HSE06+D3(BJ) predicts that Al2ZrN2 (R-3m) has a formation energy of -1.16 eV/atom. PET-OMat-S (machine-learned potential) predicts that AgAuInPd (Pmmm) has a formation energy of -0.28 eV/atom. PET-OMat-S (machine-learned potential) gives Ca2ZnN2 (C2/m) a formation energy of -0.67 eV/atom. In experiments on Ca2ZnN2 (I4/mmm), the formation enthalpy is -379 kJ/mol (298 K, calorimetry). optPBE-vdW gives CdIn₂Pd₉ (P3̄m1) a formation energy of -0.35 eV/atom. r²SCAN-L gives Cu2NiCo (P4/mmm) a formation energy of 0.15 eV/atom. SCAN predicts that ordered CdS₀.₂Se₀.₄Te₀.₄ (I4mm) (remark: doubtful: it includes the strain energy of another functional's geometry) has a formation energy of -0.46 eV/atom. r²SCAN+rVV10 gives BrH₃Sn₂ (Cmcm) a formation energy of 0.01 eV/atom. RPA@r²SCAN gives Sc2Se (P-3m1) a formation energy of -1.12 eV/atom. AM05 predicts that ordered RbAgSe₀.₅Te₀.₅ (P6̄m2) (remark: doubtful: it includes the strain energy of another functional's geometry) has a formation energy of -0.61 eV/atom. r²SCAN+rVV10 predicts that AsBaRb (F4̄3m) (remark: doubtful: it includes the strain energy of another functional's geometry) has a formation energy of -0.90 eV/atom. PBEsol predicts that HfN₂Y (R3̄m) has a formation energy of -1.93 eV/atom. PBEsol predicts that ordered Ta₀.₅Nb₀.₅SbO₅ (Amm2) has a formation energy of -1.94 eV/atom. r2SCAN predicts that Ca₂Ga₃Sr (P4/mmm) has a formation energy of -0.44 eV/atom. SevenNet-l3i5 (machine-learned potential) gives F₆LaSc (Fm3̄m) a formation energy of -4.07 eV/atom. HSE06 predicts that ordered Ti₀.₅Hf₀.₅ (P4/mmm) (remark: doubtful: it includes the strain energy of another functional's geometry) has a formation energy of 0.25 eV/atom. MACE-MPA-0 (machine-learned potential) predicts that Hf6CNO (P312) has a formation energy of -1.27 eV/atom. SOGGA predicts that ScHfSn (P4/nmm) has a formation energy of -0.57 eV/atom. PET-MAD-S 1.6 (machine-learned potential) gives SiTe₂ (I4̄2d) a formation energy of -0.11 eV/atom. PBEsol+D3(BJ) gives ordered MgS₀.₂₅Se₀.₅Te₀.₂₅ (R3m) a formation energy of -1.13 eV/atom. optB88-vdW predicts that ordered Ta₁.₂₅Nb₀.₇₅Pt (I4mm) (remark: doubtful: it includes the strain energy of another functional's geometry) has a formation energy of -0.43 eV/atom. r2SCAN predicts that HgSSi (Pmn2₁) has a formation energy of -0.04 eV/atom. r²SCAN+D3(BJ) predicts that ordered Sn₀.₅Ge₀.₅S₀.₅Se₁.₅ (Pm) has a formation energy of -0.32 eV/atom. r2SCAN gives OSiZr₃ (Cmcm) a formation energy of -1.65 eV/atom. r2SCAN predicts that Ba₃Ge₂O₁₄SbSc₃ (P321) has a formation energy of -2.88 eV/atom. PBEsol predicts that ordered Zn₀.₇₅Cd₀.₂₅O (Pm3̄m) has a formation energy of -1.19 eV/atom. MS-B86bl predicts that AuCu₄Rh (F4̄3m) has a formation energy of 0.07 eV/atom. r²SCAN-L gives SZr₂ (P3̄m1) a formation energy of -1.19 eV/atom. LDA predicts that O₄RbTaTl₂ (Cm) (remark: doubtful: it includes the strain energy of another functional's geometry) has a formation energy of -2.00 eV/atom. SevenNet-l3i5 (machine-learned potential) predicts that Co₂FePt (P4/mmm) has a formation energy of -0.14 eV/atom. PET-MAD-S 1.6 (machine-learned potential) gives Sn2BiSbSe5 (Cm) a formation energy of -0.35 eV/atom. rev-vdW-DF2 predicts that PV (Cmcm) (remark: doubtful: it includes the strain energy of another functional's geometry) has a formation energy of -0.66 eV/atom. As measured, PV (P63/mmc) has a formation enthalpy of -255.2 kJ/mol (298 K, relative to red phosphorus). PBEsol predicts that AlMgPt₂Sc (I4̄m2) has a formation energy of -0.82 eV/atom.